A neutral silicon-site vacancy (v_Si) (next to 2 Si, 2 Ti and 2 V) in monoclinic Si₈Ta₂TiV (C2) (36-atom supercell) was studied in HISS, where its density of states within about 0.4 eV of the Fermi level equals 0.271 states/eV per atom.
Neutral oxygen in an interstitial position (Oᵢ) in rhombohedral LiLuS₂ (R3̄m) (28-atom supercell, referenced to the pure elements) was studied in MACE-MPA-0 (machine-learned potential), where its formation energy equals -1.1 eV.
Within PET-OMat-S (machine-learned potential), Mg2InRu3Co6C3 (C2/m) is found to have a bulk modulus of 191 GPa.
Pb substituting for Bi in Ti4MoBi (C2/m) (1 in 6) was studied in r²SCAN, where its substitution energy equals 0.1 eV.
tetragonal BGaP₂Si₄ (I4̄) was studied in r²SCAN, where its bulk modulus equals 103 GPa.
trigonal F₆Ni₂Sr (P3̄1m) was studied in SevenNet-0 (machine-learned potential), where its shear modulus (Hill average) equals 25.22 GPa, its Young's modulus (Hill average) equals 67.73 GPa, its elastic constant C11 equals 107.7 GPa, its elastic constant C12 equals 60.88 GPa, its elastic constant C13 equals 55.13 GPa and its elastic constant C33 equals 91.15 GPa.
Y2PtSi (P21/m) was studied in r²SCAN, where its lattice constant a equals 5.769 Å, its lattice constant b equals 4.227 Å, its lattice constant c equals 7.886 Å, its density equals 7.392 g/cm³, its mean distance to the nearest neighbour equals 2.796 Å and its β of the conventional cell equals 110.5 °.
a (110)-oriented monoclinic Ca₂O₈Ti₃ surface (C2/m) (thickness t = 5.2 Å) was studied in HSE, where its electron affinity equals 3.0 eV.
A neutral Hg-on-Zn antisite (next to 3 S and 1 Se) in HgZn2SSe2 (P3m1) (24-atom cell, from the pure elements) was studied in HSE, where its formation energy equals 1.2 eV.
Scandium on the strontium site (Sc_Sr) (14-fold site) in hexagonal Ba₂Ga₅InSr₃ (P6̄m2) (1-in-12 replacement) was studied in HSE, where its density of states within about 0.4 eV of the Fermi level equals 0.490 states/eV per atom.
Within r²SCAN, a neutral aluminum-site vacancy (V_Al) in monoclinic Al₂O₇Si₂ (P2₁/c) (44-atom supercell) is found to have a theoretical widest gap near the Fermi level of 4.620 eV and a theoretical gap between filled and empty levels of 0.024 eV.
post-perovskite MgGeO3 (Cmcm) was studied in GGA-PBEsol, where its volume equals 9 Å³ per atom. Measurements on MgGeO3 (C2/c) find a volume of 10.88 Å³/atom (293 K, diffraction).
Within r²SCAN, monoclinic Ag₂La₂O₅ (C2/m) is found to have a density of states within about 0.4 eV of the Fermi level of 0.214 states/eV per atom.
monoclinic As₆B₈PSb (Cm) was studied in r²SCAN, where its lattice constant a equals 14.85 Å, its lattice constant b equals 3.402 Å and its lattice constant c equals 11.28 Å.
Br substituting for Se in pyrite-type MgSe2 (Pa-3) (1 in 16) was studied in LDA, where its net spin moment of the cell equals 1 μB and its largest spin moment on one atom equals 0.596 μB.
Sc substituting for Hf in HfVCo4 (F-43m) (1 in 4) was studied in GGA-PBEsol, where its lattice constant a equals 6.608 Å, its mean distance from the doped site to its 16 nearest neighbours equals 2.769 Å and its change in volume per atom equals -0.195 %.
Within SevenNet-l3i5 (machine-learned potential), tetragonal Co₃Cu₂NiPt₂Ru₈ (I4mm) is found to have an energy of mixing from PtNi2CuRu4 and PtCo2CuRu4 in the P4mm structure of -6.894 meV/atom.
a (001)-oriented tetragonal CN₂Ti₃ surface (P4/nmm) (thickness t = 12.7 Å) was studied in r²SCAN, where its mean distance to the nearest neighbour equals 2.090 Å, its distance between the film's outermost nuclei equals 10.66 Å and its shortest distance between two atoms equals 2.028 Å.
inverse perovskite GeOSr₃ (Pnma) was studied in r²SCAN, where its mean electron effective mass equals 0.19 electron masses.
Within HSE, a neutral I vacancy in Sr2CuO2ClI (I4mm) (35-atom cell, from the pure elements) (remark: doubtful: it includes the strain energy of another functional's geometry) is found to have a formation energy of 1.2 eV.
Within HISS, a film with its surfaces parallel to the (110) planes of La₂Sc (~10 Å thick, outermost La replaced by Ag) is found to have a work function of 3.4 eV.
tetragonal Al₄Ba₂Ga₃Zn (P4̄m2) was studied in HSE, where its density of states within about 0.4 eV of the Fermi level equals 0.244 states/eV per atom.
FeCo2Ni (P4/mmm) was studied in GGA-PBEsol, where its lattice constant a equals 3.478 Å and its lattice constant c equals 3.496 Å.
Copper on the ruthenium site (Cu_Ru) in tetragonal Ge₃RuSr (I4mm) (1-in-5 replacement) was studied in optB88-vdW, where its density of states within about 0.4 eV of the Fermi level equals 0.461 states/eV per atom.